According to r2SCAN+rVV10, monoclinic Sr₆TeSe₅ (No. 12) (remark: without LO-TO splitting) has a highest zone-center phonon of 168 cm-1.

At the r2SCAN+U level, cubic Co₂Pd₂O₇ (cobalt palladium oxide) (No. 227) (remark: without LO-TO splitting) shows a highest zone-center phonon of 752 cm-1.

According to r2SCAN, kappa-Al₂O₃ (remark: without LO-TO splitting) has a highest zone-center phonon of 920 cm-1. As measured, Al2O3 (corundum, R-3c) has a highest zone-centre phonon of 751 cm⁻¹ (ceramic, Raman backscattering).

At the r2SCAN+rVV10 level, tetragonal TbAgTe₂ (terbium silver telluride) (No. 113) (remark: without LO-TO splitting) shows a highest zone-center phonon of 154 cm-1.

According to r2SCAN, CaO (P63/mmc) (remark: without LO-TO splitting) has a highest zone-center phonon of 571 cm-1. In the lab, CaO (Fm-3m) shows a highest zone-centre phonon of 311 cm⁻¹.

At the r2SCAN level, orthorhombic ordered K₀.₇₅Li₀.₂₅Si (No. 62) (remark: without LO-TO splitting) shows a highest zone-center phonon of 497 cm-1.

According to r2SCAN, cubic V₄SiSe₄S₄ (No. 216) (remark: without LO-TO splitting) has a highest zone-center phonon of 438 cm-1.

According to r2SCAN, trigonal MgBa₃Ge₂O₈ (No. 164) (remark: has imaginary modes; without LO-TO splitting) has a highest zone-center phonon of 822 cm-1.

According to r2SCAN+U, MnSnO4 (I-4m2) (remark: without LO-TO splitting) has a highest zone-center phonon of 790 cm-1.

According to r2SCAN+rVV10, monoclinic Ga₂AlTe₃ (gallium aluminum telluride) (No. 12) (remark: without LO-TO splitting) has a highest zone-center phonon of 420 cm-1.

At the r2SCAN level, monoclinic V₅S₈ (vanadium sulfide) (No. 12) (remark: without LO-TO splitting) shows a highest zone-center phonon of 433 cm-1.

At the r2SCAN level, rhombohedral Ni₃AuSi₆ (nickel gold silicide) (No. 166) (remark: without LO-TO splitting) shows a highest zone-center phonon of 417 cm-1.

At the r2SCAN level, tetragonal perovskite ZrSrO₃ (remark: has imaginary modes; without LO-TO splitting) shows a highest zone-center phonon of 808 cm-1.

According to r2SCAN, rhombohedral CuCrSe₂ (copper chromium selenide) (No. 160) (remark: without LO-TO splitting) has a highest zone-center phonon of 288 cm-1.

At the r2SCAN+rVV10 level, tetragonal SnInO₂F (No. 99) (remark: without LO-TO splitting) shows a highest zone-center phonon of 607 cm-1.

According to r2SCAN, tetragonal Sc₃GeN (No. 127) (remark: without LO-TO splitting) has a highest zone-center phonon of 504 cm-1.

According to r2SCAN+U, monoclinic Mg₂CrTaO₆ (magnesium chromium tantalum oxide) (No. 11) (remark: has imaginary modes; without LO-TO splitting) has a highest zone-center phonon of 840 cm-1.

According to PBEsol+U, Sr7CaIr2O12 (R32) (remark: without LO-TO splitting) has a highest zone-center phonon of 596 cm-1.

At the r2SCAN level, orthorhombic Na₂DyMoO₈P (No. 73) (remark: without LO-TO splitting) shows a highest zone-center phonon of 1147 cm-1.

At the r2SCAN level, orthorhombic Sr₂ZnZrS₅ (strontium zinc zirconium sulfide) (No. 36) (remark: without LO-TO splitting) shows a highest zone-center phonon of 357 cm-1.

According to r2SCAN, monoclinic BiBa₂SbO₆ (remark: without LO-TO splitting) has a highest zone-center phonon of 684 cm-1.

At the r2SCAN level, tetragonal HgAg₂GeS₄ (No. 121) (remark: without LO-TO splitting) shows a highest zone-center phonon of 371 cm-1.

At the r2SCAN level, cubic YSr₂SbO₆ (No. 225) (remark: has imaginary modes; without LO-TO splitting) shows a highest zone-center phonon of 819 cm-1.

According to r2SCAN+rVV10, La2SeS2 (P-3m1) (remark: without LO-TO splitting) has a highest zone-center phonon of 264 cm-1.

According to r2SCAN, orthorhombic Cr₂CoSeS₃ (No. 44) (remark: without LO-TO splitting) has a highest zone-center phonon of 370 cm-1.

According to r2SCAN, orthorhombic Ru₂Si (ruthenium silicide) (No. 62) (remark: without LO-TO splitting) has a highest zone-center phonon of 390 cm-1.

At the r2SCAN+U level, triclinic La₄Co₃MnO₁₂ (lanthanum cobalt manganese oxide) (No. 2) (remark: without LO-TO splitting) shows a highest zone-center phonon of 627 cm-1.

According to r2SCAN+U, monoclinic La₂ZnNiO₆ (lanthanum zinc nickel oxide) (No. 12) (remark: without LO-TO splitting) has a highest zone-center phonon of 660 cm-1.

According to r2SCAN, LiBa3IrO6 (C2/c) (remark: without LO-TO splitting) has a highest zone-center phonon of 661 cm-1.

According to r2SCAN+rVV10, orthorhombic Ba₄OSe₃ (No. 25) (remark: has imaginary modes; without LO-TO splitting) has a highest zone-center phonon of 289 cm-1.

According to r2SCAN, trigonal PtZnSbO₆ (No. 163) (remark: without LO-TO splitting) has a highest zone-center phonon of 656 cm-1.

According to r2SCAN, CaSi(PO4)2 (C2/m) (remark: without LO-TO splitting) has a highest zone-center phonon of 1235 cm-1.